Simulation summary

Compound, Symmetry, Case, Theory, Remark, Calculated band gap [eV], expt.
Ag₅Cu₂Al₅, P3m1, -, optB88-vdW, -, 0.00, -
ordered Sc₀.₄Ga₀.₄Al₀.₂N, I4mm, in the Sc₂In₂AlN₅ lattice, PBE, -, 0.65, -
ordered Cd₀.₅Mg₀.₅CS₃, R3̄, -, HSE06@PBE, -, 1.79, -
ZrSe₃, -, "two-dimensional crystal, biaxially strained in plane by +0.8%", r²SCAN, -, 0.65, -
KBBF (KBe₂BO₃F₂), -, "(0001)-plane biaxial strain: -2.25%, cell clamped out of plane", PBE0@PBE, -, 8.58, unstrained KBe2BO3F2 (R32): optical gap = 8.43 eV (UV absorption edge)
KAlTe₂, I4/mcm, "biaxial ε_∥ = -2%, (001) plane", PBE0, -, 2.97, -
SrPbZr₂O₆, I4̄2m, "+3% strain along [100], no Poisson relaxation", PBEsol, -, 3.22, -
GaVGe₂, P6₃mc, -, PBE, -, 0.00, -
ZrTiO4, Cmmm, "+1.5% uniaxial strain along [001], other dimensions held", rev-vdW-DF2, -, 1.95, "unstrained ZrTiO4 (alloy, Pbcn): band gap = 3.65 eV (diffuse reflectance at room temperature)"
Ta3VO10, Pm, -, PBEsol+U, -, 1.06, -
Sn₃MgO₄, Amm2, "(001)-plane biaxial strain: +1.6%, cell clamped out of plane", PBE0@PBE, -, 2.31, -
MgScSe₂I, P2/m, in the MgAlSe₂I lattice, GW (G0W0 from PBE), -, 2.28, -
Ga₃NO₃, R3̄m, +1% [112̄0] uniaxial strain, HSE06@PBE, -, 2.98, -
AuNiSn2, P-6m2, -3.6% biaxial strain in the (0001) plane, LDA, -, 0.00, -
HSnPS3, -, sheet, HSEsol, -, 2.79, -
VCoSi, F-43m, -, HSEsol, -, 1.48, -
RuFe₃Si₄, R3, "biaxial ε_∥ = -0.5%, (0001) plane", HSE06, "doubtful: the k-points may have missed a band edge, or a crossing of bands", 1.21, -
tetragonal Ruddlesden-Popper Sr3Hf2O7, I4/mmm, at 1.5 GPa, HSE06, -, 5.24, -
Pb2SO5, C2/m, +2% biaxial strain in the (001) plane, revPBE, -, 3.12, -
Na3As, P63/mmc, -, HSE06@PBE, -, 0.72, -
CuGaSe₂, P4/mmm, -, LDA, -, 0.00, CuGaSe2 (I-42d): band gap = 1.68 eV (bulk)
ordered Ga₀.₄Al₀.₆Sb, I4̄m2, -, PBE, -, 0.48, -
Ca2OsH6, Fm-3m, on the lattice of Sr2OsH6, PBE, -, 2.45, -
Na₂AgBi₃S₆, C2/m, -, HSE06, "doubtful: the step to a band edge, which was taken from another method's bands, may not hold here", 1.57, -